First-principles data

PBEsol run on CsLuZr₂O₆ (space group Amm2), 1.5 GPa finished: directionally averaged hole effective mass (harmonic mean) = 1.730 m0
vdW-DF-cx run on LiLa₄AgO₈ (space group Cmmm) finished: directionally averaged hole effective mass (harmonic mean) = 1.475 m0
rev-vdW-DF2 run on orthorhombic germanium monosulfide, (100) biaxial strain, ε∥ = +3.6%, ε⊥ = 0 (remark: doubtful) finished: directionally averaged hole effective mass (harmonic mean) = 2.952 m0 [experiment: unstrained GeS (orthorhombic layered, Pnma): hole mass 2.44 m_e (along c, 77 K, ARPES)]
PBEsol run on Ge3Sn2SiN8 (space group Pm), +2% uniaxial strain along [100] (remark: doubtful) finished: directionally averaged hole effective mass (harmonic mean) = 1.820 m0
r2SCAN run on alpha-quartz silica (remark: doubtful) finished: directionally averaged hole effective mass (harmonic mean) = 3.246 m0
PBE+D3(BJ) run on Ba₂PbSnF₈ (space group P4mm) finished: directionally averaged hole effective mass (harmonic mean) = 1.960 m0
LDA run on RbInS₂ (space group I4̄2d), 4.5 GPa finished: directionally averaged hole effective mass (harmonic mean) = 0.529 m0
LDA run on SrZn₂P₂ (space group P3̄m1) finished: directionally averaged hole effective mass (harmonic mean) = 0.205 m0
LDA run on MgZn₄S₅ (space group R3m), 8 GPa finished: directionally averaged hole effective mass (harmonic mean) = 0.439 m0
AM05 run on RbNaSeO4 (space group P-3m1) (remark: doubtful) finished: directionally averaged hole effective mass (harmonic mean) = 4.553 m0
PBE run on TiSiC2 (space group P3m1) finished: directionally averaged hole effective mass (harmonic mean) = 0.575 m0
PBE run on MgHfTa2O8 (space group P2) finished: directionally averaged hole effective mass (harmonic mean) = 2.232 m0
PBE run on MgZn₃Sn₂Si₂N₈ (space group C2), uniaxial [100] strain of +1.2% finished: directionally averaged hole effective mass (harmonic mean) = 1.169 m0, strain energy = 1.047 meV atom⁻¹, σ_uniaxial (tensile > 0) = 2.361 GPa
r²SCAN+D3(BJ) run on MgSnO₂ (space group Imma), [010] axis strained by -3.6%, remaining dimensions unchanged (remark: doubtful) finished: directionally averaged hole effective mass (harmonic mean) = 0.429 m0
r2SCAN run on Cs2KYF6 (space group Fm-3m) (remark: doubtful) finished: directionally averaged hole effective mass (harmonic mean) = 7.363 m0
PBE run on HgMgS₂ (space group P3m1) finished: directionally averaged hole effective mass (harmonic mean) = 0.324 m0, arithmetic mean of the Voigt and Reuss shear moduli = 17.00 GPa, Young's modulus (Voigt–Reuss–Hill average) = 46.04 GPa, elastic constant C11 = 77.43 GPa, elastic constant C12 = 44.70 GPa
rSCAN run on chalcopyrite copper aluminum disulfide finished: directionally averaged hole effective mass (harmonic mean) = 0.857 m0 [experiment: hole mass 1.1 m_e (single crystal, heavy holes, topmost valence band V1, from exciton translation mass 1.0-1.3, exciton reflectivity analysis)]
PBE+D3(BJ) run on CdCl2 (space group R-3m) (remark: doubtful) finished: directionally averaged hole effective mass (harmonic mean) = 1.348 m0
PBEsol run on magnesium silicon nitride (space group P3m1), keeping the MgGeN₂ lattice (remark: doubtful) finished: directionally averaged hole effective mass (harmonic mean) = 0.852 m0
r2SCAN run on Ba3Zr2O7 (space group I4/mmm) (remark: doubtful) finished: directionally averaged hole effective mass (harmonic mean) = 1.495 m0
GLLB-SC run on ScNbO4 (space group P-4m2), at 2 GPa finished: directionally averaged hole effective mass (harmonic mean) = 1.623 m0
mBJ run on ScBiAl₂O₆ (space group R3), uniaxial [0001] strain of +0.8% finished: directionally averaged hole effective mass (harmonic mean) = 1.886 m0
PBEsol run on Sr₂GeMnO₆ (space group P3̄m1), 4.5 GPa (remark: not the ground state) finished: directionally averaged hole effective mass (harmonic mean) = 2.654 m0, highest spin moment of any atom = 2.347 μ_B
PBE run on Lu₂Ge₂O₅ (space group P3̄m1) finished: directionally averaged hole effective mass (harmonic mean) = 1.674 m0
PBEsol run on CsLiTa2O6 (space group Fm-3m) (remark: doubtful) finished: directionally averaged hole effective mass (harmonic mean) = 1.548 m0
PBEsol run on SnSiO₄ (space group I4̄) (remark: doubtful) finished: directionally averaged hole effective mass (harmonic mean) = 4.485 m0
r2SCAN run on CdSiO3 (space group Cm) (remark: doubtful: the gap is so narrow that the bands may be inverted) finished: directionally averaged hole effective mass (harmonic mean) = 1.393 m0
PBE run on LiAlC (space group P63/mmc) finished: directionally averaged hole effective mass (harmonic mean) = 0.607 m0, arithmetic mean of the Voigt and Reuss shear moduli = 48.28 GPa, Young's modulus (Voigt–Reuss–Hill average) = 118.5 GPa, elastic constant C11 = 262.9 GPa, elastic constant C12 = 145.5 GPa
r2SCAN run on H₄NF (space group P6₃mc) (remark: doubtful) finished: directionally averaged hole effective mass (harmonic mean) = 6.815 m0
PBEsol run on In₃GaS₄, sheet, both in-plane lattice constants changed by -1% finished: directionally averaged hole effective mass (harmonic mean) = 2.541 m0, strain energy = 2.191 meV atom⁻¹, mean normal membrane stress (tension positive) = -0.915 N/m
LDA run on GaAl₂N₃ (space group P3m1) (remark: doubtful) finished: directionally averaged hole effective mass (harmonic mean) = 0.582 m0
AM05 run on ZrGeO4 (space group Pmn21) finished: directionally averaged hole effective mass (harmonic mean) = 1.795 m0